DFT results

Q: What does PBE+D3(BJ) give for CoCuSb6 (Pmn21) ([010] axis strained uniaxially by +4.5%)?
A: The density of states within about 0.4 eV of the Fermi level is 0.515 states/eV per atom, the energy relative to the unstrained cell is 6.249 meV/atom and the uniaxial stress, positive in tension is 1.950 GPa.

Q: What does r2SCAN give for Cs3FeF6 (Fm-3m)?
A: The net magnetic moment is 0.50 μB/atom.

Task: estimate the PBE result for Al5NP4 (Imm2) ([010] axis strained uniaxially by -0.8%).
Answer: mean electron effective mass 0.45 m_e

Task: estimate the PBE result for In2Al2S5O (C2).
Answer: hole mass (harmonic mean over directions) 0.512 m_e

Q: What does PBEsol give for RuCoNi2Al5 (Pmm2) (at 8 GPa)?
A: The volume is 14.0 Å³/atom.

Q: What does vdW-DF-cx give for TiHf2NbO8 (P2) ([010] axis strained uniaxially by -1.5%)?
A: The computed band gap is 0.00 eV.

Task: estimate the MACE-MPA-0 (machine-learned potential) result for Bi2RuFeO6 (R3) (remark: without LO-TO splitting).
Answer: highest zone-center phonon frequency 394 cm-1

Q: What does rev-vdW-DF2 give for a 2D slab of Pb2SeS (remark: doubtful: it includes the strain energy of another functional's geometry)?
A: The formation energy is -0.43 eV/atom.

Q: What does HSE06@PBE give for wurtzite CdS (P63mc) (+2.4% uniaxial strain along [0001], other dimensions held)?
A: The computed band gap is 2.02 eV.
Experiment gives unstrained CdS (hexagonal, P63mc) a band gap of 2.42 eV.

Task: estimate the GFN1-xTB (tight binding) result for SnSiGe2 (R3m) ((0001) in-plane biaxial strain of +3%).
Answer: energy relative to the unstrained cell 15.90 meV/atom and mean in-plane stress, positive in tension 3.158 GPa

Q: What does PBE give for TaMo3C4 (Cmmm) (in the TaNb3C4 lattice)?
A: The mean distance to the nearest neighbour is 2.239 Å and the mean distance from the Mo site to its 6 nearest neighbours is 2.240 Å.

Q: What does EAM (force field) give for PtFe5 (Cmmm)?
A: The volume is 11.5 Å³/atom.

Task: estimate the LDA result for cubic SrF2 (Fm-3m) (+1% biaxial strain in the (110) plane).
Answer: lowest optical phonon at the zone centre (negative if imaginary) 225.5 cm⁻¹

Q: What does HSE06 give for MgZnO2 (P3m1)?
A: The computed band gap is 3.41 eV.
When MgZnO2 (alloy, P63mc) is measured, the band gap is 4.5 eV (film).

Q: What does PW91 give for ZrSiO4 (I41/amd) (+1.5% biaxial strain in the (100) plane)?
A: The hole mass (harmonic mean over directions) is 2.463 m_e.

Q: What does SevenNet-0 (machine-learned potential) give for Hf2ZrO6 (I4/mmm)?
A: The volume is 11.0 Å³/atom.